First-principles data

RuFePd2Sr2Ge4 (space group #21)
functional: optB86b-vdW
formation enthalpy: -0.6 eV atom⁻¹

Ge3P2As (space group #12)
functional: HSE12
theoretical E_gap: 0.0 eV

Pb2SnIr3 (space group #155)
functional: r2SCAN+SOC
V/N: 20 Å³/atom

K3Na6As2P (space group Immm)
functional: DFT (PBEsol)
effective mass of electrons: 0.08 m_e

WIn6O12 (space group #148), uniaxial strain ε = -3.6% along [0001]
functional: r2SCAN meta-GGA
V/N: 12 Å³/atom
measured: unstrained WIn6O12 (R-3): volume = 12.19 Å³/atom (diffraction)

Fe5Ga (space group C2/m), +1.6% uniaxial strain along [010]
functional: r2SCAN meta-GGA
frequency of the lowest Γ-point optical mode (negative values denote imaginary frequencies): 122.2 1/cm

GdLiO2 (space group R-3m)
functional: SevenNet-0 (machine-learned potential)
frequency of the lowest Γ-point optical mode (negative values denote imaginary frequencies): 67.40 1/cm

AlSiCN (space group P3m1)
functional: AM05
V/N: 10 Å³/atom

Mg2TeO5 (space group #63)
functional: r2SCAN+D3(BJ)-ATM
frequency of the lowest Γ-point optical mode (negative values denote imaginary frequencies): 96.26 1/cm
direction-averaged optical dielectric constant: 3.134
n∞ (orientational average): 1.770

SnGe3C2 (space group #156), -1.6% equibiaxial strain in (0001)
functional: r2SCAN+D3(BJ)
DOS near EF (about ±0.2 eV): 0.135 states/eV per atom

CoSrO6Br (space group #149), uniaxial strain ε = +1% along [0001]
functional: DFT (PBEsol)
remark: doubtful
direction-averaged optical dielectric constant: 7.905
n∞ (orientational average): 2.812

Sc4P3S (space group #65)
functional: HSE06 hybrid DFT
formation enthalpy: -1.9 eV atom⁻¹

Zr3Ag2AuAl3 (space group P-62m), on the lattice of Zr3Rh2AuAl3
functional: r2SCAN meta-GGA
average nearest-neighbour interatomic distance: 2.701 Å
mean distance between the silver site and the 9 closest atoms: 2.791 Å

Sn2GeSi5 (space group #111)
functional: HSE06 hybrid DFT
theoretical minimum direct energy gap: 0.872 eV
directional harmonic mean hole mass ⟨1/mh*⟩⁻¹: 0.162 m_e
Hill shear modulus: 52.28 GPa
VRH-averaged elastic modulus E: 127.7 GPa
elastic tensor component C11: 127.9 GPa
elastic tensor component C12: 49.94 GPa

ZnAl3 (space group C2/m)
functional: BEEF-vdW
remark: without LO-TO splitting
top zone-centre optical mode: 307 1/cm

V2BiYO8 (space group #119)
functional: DFT (PBEsol)
frequency of the lowest Γ-point optical mode (negative values denote imaginary frequencies): 76.89 1/cm
direction-averaged optical dielectric constant: 5.058
n∞ (orientational average): 2.249
birefringence Δn (ne − no): 0.280

LiHg2AlSe4 (space group I-4)
functional: AM05
directional harmonic mean hole mass ⟨1/mh*⟩⁻¹: 0.341 m_e

BiIn4Sb3 (space group #107), under 1 GPa
functional: HSE06 hybrid DFT
V/N: 29 Å³/atom

tetragonal scheelite VBiO4
functional: GW (G0W0@PBE)
theoretical E_gap: 3.4 eV

SnGe2S5Te (space group P1), on the lattice of Hf2SnS5Te
functional: r2SCAN+D3(BJ)
average nearest-neighbour interatomic distance: 2.499 Å
mean distance between the germanium site and the 5 closest atoms: 2.485 Å

W3HfTa2 (space group #65)
functional: HISS+SOC
V/N: 17 Å³/atom

Ta2MoWC3 (space group R3m)
functional: r2SCAN meta-GGA
electrical resistivity at 300 K: 74 μΩ-cm

Cu5W (space group #189)
functional: DFT-LDA
theoretical E_gap: 0.0 eV

Ga2SeS2 (space group #8)
functional: Hartree-Fock
V/N: 28 Å³/atom

Ge2Sn3 (space group #160), +4.5% equibiaxial strain in (0001), other strain components zero
functional: r2SCAN meta-GGA
average nearest-neighbour interatomic distance: 2.711 Å
shortest Sn nearest-neighbour distance: 2.688 Å
longest Sn bond length in the first coordination shell: 2.898 Å

rhombohedral V2O3
functional: SevenNet-0 (machine-learned potential)
V/N: 11 Å³/atom
measured: volume = 9.88 Å³/atom (diffraction)

L21 SnFe2Ti
functional: r2SCAN meta-GGA
remark: doubtful: the run may have ended in a false, metastable or unconverged electronic or spin state; without LO-TO splitting
top zone-centre optical mode: 278 1/cm

Ga4Cu2As2Se3S (space group #5)
functional: r2SCAN meta-GGA
max. Γ phonon freq. (computed cell): 317.7 1/cm
E_mix (ref. CuGa2AsSe2 and CuGa2AsS2, both I-4m2): 0.371 meV atom⁻¹

CaMgS2 (space group P4/mmm)
functional: DFT (PBEsol)
frequency of the lowest Γ-point optical mode (negative values denote imaginary frequencies): 113.9 1/cm
direction-averaged optical dielectric constant: 5.566
n∞ (orientational average): 2.359
birefringence Δn (ne − no): -0.007

PbBrI (space group #166), -1% equibiaxial strain in (0001)
functional: rVV10
strain energy per atom: 0.643 meV atom⁻¹
average in-plane stress (σxx + σyy)/2 (tensile > 0): -0.267 GPa

wolframite-type MoMgO4, -2.4% equibiaxial strain in (001)
functional: r2SCAN meta-GGA
remark: without LO-TO splitting
top zone-centre optical mode: 925 1/cm

CuCrSe2 (space group R3m), at 15 GPa
functional: HSE06 hybrid DFT
remark: doubtful
theoretical E_gap: 0.5 eV